{"compound": "TiTaNbC3", "space_group": "P-3m1", "system": "at 8 GPa", "method": "DFT-PBEsol", "electronic DOS in a window of about ±0.4 eV centered on the Fermi energy [states/eV per atom]": 0.307}
{"compound": "K4SbVO6", "space_group": "P3", "method": "HSEsol", "computed VBM–CBM gap [eV]": 2.83}
{"compound": "ordered BaHg0.5Zn0.5O2", "space_group": "P4/mmm", "system": "ε_biax = -1% in the (001) plane", "method": "PBE+D3", "E(ε) − E(0) [meV/atom]": 1.782, "average in-plane stress (tensile positive) [GPa]": -1.416}
{"compound": "polar orthorhombic zirconia", "method": "DFT-PBE", "computed VBM–CBM gap [eV]": 3.80, "observed": "ZrO2 (phase not stated): band gap 5.8 eV (indirect)"}
{"compound": "CdZn5S5Se", "space_group": "P3m1", "method": "PET-OMat-S (machine-learned potential)", "isotropic shear modulus μ (Hill approximation) [GPa]": 28.86, "modulus of elasticity (Hill average) [GPa]": 75.04, "single-crystal elastic constant C11 [GPa]": 101.3, "single-crystal elastic constant C12 [GPa]": 45.53, "single-crystal elastic constant C13 [GPa]": 36.56, "single-crystal elastic constant C33 [GPa]": 123.7}
{"compound": "cubic strontium chloride", "method": "RPBE", "hole effective mass (harmonic mean over directions) [mₑ]": 1.201}
{"compound": "MnNi2Si", "space_group": "P4/mmm", "method": "DFT (LDA)", "net magnetization [μ_B/atom]": 0.91}
{"compound": "ordered Ta0.5Nb0.5Bi", "space_group": "Cm", "method": "DFT-PBEsol", "mean Bi-site bond distance (CN = 6) [Å]": 2.856}
{"compound": "Hf3TaSe7Te", "space_group": "P3m1", "system": "uniaxial strain ∥ [0001]: +1.5%", "method": "rVV10", "atomic volume [Å3/atom]": 25.9}
{"compound": "AuInS2", "space_group": "P3m1", "method": "PET-MAD-S 1.6 (machine-learned potential)", "E_form [eV atom⁻¹]": -0.35}
{"compound": "Rb2Ag4Co2O5", "space_group": "P21/c", "method": "PBE+U", "atomic volume [Å3/atom]": 22.0}
{"compound": "ordered ScGa0.5Al0.5O3", "space_group": "R3", "system": "pressure: 2.5 GPa", "method": "DFT-PBEsol", "atomic volume [Å3/atom]": 10.1}
{"compound": "L10 FePt", "space_group": "P4/mmm", "method": "WC", "atomic volume [Å3/atom]": 13.6, "observed": "volume 13.70 Å³/atom (diffraction)"}
{"compound": "RuCo2Ni2Si10", "space_group": "R3m", "system": "ε_biax = +1.2% in the (0001) plane", "method": "DFT-PBEsol", "unit cell dimension a [Å]": 3.826, "c [Å]": 47.07, "theoretical density [g/cm3]": 5.152, "mean nearest-neighbour distance [Å]": 2.308, "shortest Co–neighbor distance in the first coordination shell [Å]": 2.239, "distance from Co to its farthest first-shell neighbor [Å]": 2.342}
{"compound": "FeBi2SnO6", "space_group": "R3", "method": "DFT-PBEsol", "E_form [eV atom⁻¹]": -1.32}
{"compound": "CuInTe2", "space_group": "R3m", "system": "-1.6% biaxial strain in the (0001) plane", "method": "DFT-PBEsol", "atomic volume [Å3/atom]": 28.7, "observed": "unstrained CuInTe2 (I-42d): volume 29.33 Å³/atom (diffraction)"}
{"compound": "B2 AlPd", "system": "uniaxial strain ∥ [110]: +1.6%", "method": "DFT-PBEsol", "electronic DOS in a window of about ±0.2 eV centered on the Fermi energy [states/eV per atom]": 0.317, "E(ε) − E(0) [meV/atom]": 1.453, "uniaxial stress (tension positive) [GPa]": 2.408}
{"compound": "cobalt(II,III) oxide", "space_group": "Fd-3m", "method": "DFT-PBE", "remark": "not the ground state", "highest spin moment of any atom [Bohr magnetons]": 2.264, "observed": "ordered moment 3.02 μB (normal spinel, for Co)"}
{"compound": "ordered Cd0.5Hg0.25Zn0.25Se", "space_group": "Cm", "method": "PBE0@PBE", "computed lowest direct bandgap [eV]": 1.509}
{"compound": "SbVC2", "space_group": "P63mc", "method": "PET-OMat-S (machine-learned potential)", "frequency of the lowest Γ-point optical mode (negative values denote imaginary frequencies) [1/cm]": 52.62}
{"compound": "Al3AsSb2", "space_group": "P3m1", "method": "PET-OMAD-S (machine-learned potential)", "isotropic shear modulus μ (Hill approximation) [GPa]": 29.31, "modulus of elasticity (Hill average) [GPa]": 74.56, "single-crystal elastic constant C11 [GPa]": 98.53, "single-crystal elastic constant C12 [GPa]": 34.50, "single-crystal elastic constant C13 [GPa]": 29.13, "single-crystal elastic constant C33 [GPa]": 107.6}
{"compound": "rhombohedral RbGeI3", "space_group": "R3m", "method": "DFT-PBEsol", "single-crystal elastic constant C13 [GPa]": 10.65, "single-crystal elastic constant C33 [GPa]": 20.25, "single-crystal elastic constant C44 [GPa]": 10.50, "Poisson's ratio ν_H in the Hill approximation": 0.254, "longitudinal sound velocity v_l (polycrystalline) [km s⁻¹]": 2.520, "isotropic aggregate V_S [km s⁻¹]": 1.448}
{"compound": "ordered Ga0.625Al0.375As", "space_group": "P3m1", "system": "12% unlike-species pairs, P3m1 ordering", "method": "PET-MAD-S 1.6 (machine-learned potential)", "energy relative to the P3m1 ordering with 25% unlike pairs [meV/atom]": -0.369}
{"compound": "VW2NbS8", "space_group": "Pmm2", "method": "PBE+D3(BJ)", "unit cell dimension a [Å]": 3.188, "unit-cell parameter b [Å]": 11.94, "c [Å]": 5.518, "theoretical density [g/cm3]": 6.074, "mean nearest-neighbour distance [Å]": 2.393, "shortest V–neighbor distance in the first coordination shell [Å]": 2.363}